* IrNiSi [P42/mmc, #131]: r²SCAN+rVV10 volume per atom 13.4 Å3/atom
* AsB2P [P-4m2, #115], under biaxial strain of -1.5% in the (100) plane: PET-OMat-S (machine-learned potential) volume per atom 12.5 Å3/atom
* YTiNO2 [I212121]: PBEsol volume per atom 11.3 Å3/atom
* CoPd7 [Fm-3m, #225]: SOGGA volume per atom 14.0 Å3/atom
* Br2H5N [Imm2, #44], at a pressure of 6 GPa: r²SCAN+D3(BJ) volume per atom 12.4 Å3/atom
* CdMgS2 [P-4m2, #115]: PET-OMAD-S+D3(BJ) (machine-learned potential) volume per atom 22.9 Å3/atom
* GaNbNi6 [P4/mmm, #123]: PBEsol volume per atom 11.4 Å3/atom
* CrNb4V [Amm2, #38]: PBEsol volume per atom 15.8 Å3/atom
* AsB5PSb3 [R3m, #160], under biaxial strain of +0.75% in the (10-10) plane: r2SCAN volume per atom 16.1 Å3/atom
* AgGeTi6 [P-6m2, #187]: r2SCAN volume per atom 16.4 Å3/atom
* BiInS [C2/m, #12]: HSE06+D3(BJ) volume per atom 27.3 Å3/atom
* BiCs2F6 [P-3m1, #164]: SevenNet-0 (machine-learned potential) volume per atom 22.3 Å3/atom
* GeO4Ti [I-4m2, #119], under biaxial strain of -2.4% in the (001) plane: rev-vdW-DF2 volume per atom 11.1 Å3/atom
* Al7Cu [P4/mmm, #123]: AM05 volume per atom 15.4 Å3/atom
* AgAuPtZn [P4mm, #99]: vdW-DF3-opt2 volume per atom 15.8 Å3/atom
* Co4Ni [Immm, #71], under biaxial strain of -1.2% in the (100) plane: HSE06 volume per atom 11.9 Å3/atom
* SnGe3Si6 [Imm2], +3% biaxial strain in the (100) plane: GFN1-xTB (tight binding) volume per atom 24.4 Å3/atom
* Br8MgPb2Zn [C2/m, #12], uniaxial strain ∥ [010]: -4.5%: HSE06+D3(BJ) volume per atom 28.7 Å3/atom
* Ca3O6W [P21/c, #14]: HSEsol+SOC volume per atom 12.5 Å3/atom; vs measured: volume = 12.91 Å³/atom (diffraction)
* CoHg2Ni [P4/mmm, #123]: r2SCAN (remark: not the ground state) volume per atom 15.6 Å3/atom
* La2YFe3Si6 [C2/m]: r2SCAN volume per atom 17.5 Å3/atom
* InLuO8W2 [P-3m1, #164]: PBEsol volume per atom 18.7 Å3/atom
* ZnCu2Cl4 [I-42m], at 16 GPa: LAK volume per atom 17.2 Å3/atom
* Pb7Si3 [R3m, #160]: HSE06 volume per atom 34.2 Å3/atom
* AlBNP [P3m1, #156], at a pressure of 15 GPa: r²SCAN-L volume per atom 10.6 Å3/atom
* Al2BP3 [P3m1, #156]: LDA volume per atom 17.1 Å3/atom
* Mg3Sc [P63/mmc, #194]: HSE06 volume per atom 23.0 Å3/atom
* H6IrKPb [F-43m, #216]: HSE06 volume per atom 12.7 Å3/atom
* B2Cl3I3 [P-6, #174]: rVV10 volume per atom 33.4 Å3/atom
* O2PbV [R-3m, #166], uniaxial strain ∥ [11-20]: +1%: BEEF-vdW volume per atom 15.1 Å3/atom
* Au2GeS2Se2Sr [C2, #5]: HSE06 (remark: doubtful: it relaxed to a cell whose proportions differ from the given one's by over 8%) volume per atom 27.1 Å3/atom
* Se5Zr [Cmcm, #63], uniaxial strain ∥ [001]: -1.6%: LDA volume per atom 24.7 Å3/atom